Computed values

Compound, Symmetry, Case, Theory, Result, experimental value
bcc Sn, -, -, GFN1-xTB (tight binding), atomic volume 20 A^3/atom, "Sn (I41/amd): volume 27.06 Å³/atom (298 K, diffraction)"
Co3Pt2Cu3, "P4mm, #99", (001) plane strained biaxially by -1%, GGA-PBEsol, a 3.609 Å; lattice parameter c 7.355 Å; crystal density 13.13 g cm⁻³; average nearest-neighbor distance ⟨dNN⟩ 2.508 Å; minimum first-shell distance around Co 2.441 Å; maximum first-shell bond length around cobalt 2.676 Å, -